Computed values

Ni3Fe (space group R-3m), +3% biaxial strain in the (0001) plane
functional: DFT (PBEsol)
cell volume per atom: 11.0 Å^3/atom
lab value: unstrained Ni3Fe (Pm-3m): volume = 11.14 Å³/atom (diffraction)

rhombohedral Li₂TaNbO₆ (space group #148)
functional: DFT (r2SCAN)
remark: doubtful: it includes the strain energy of another functional's geometry
heat of formation: -2.90 eV/atom

orthorhombic MgTiGeO₅ (space group #38), -1.2% biaxial strain parallel to (010)
functional: rigid-ion Morse (force field)
cell volume per atom: 11.0 Å^3/atom

Pb11Bi (space group Pmm2), +1.6% uniaxial strain along [001], other dimensions held
functional: DFT (PBEsol)
remark: doubtful
near-Fermi-level density of states (DOS, window half-width ≈ 0.4 eV): 0.474 states/eV per atom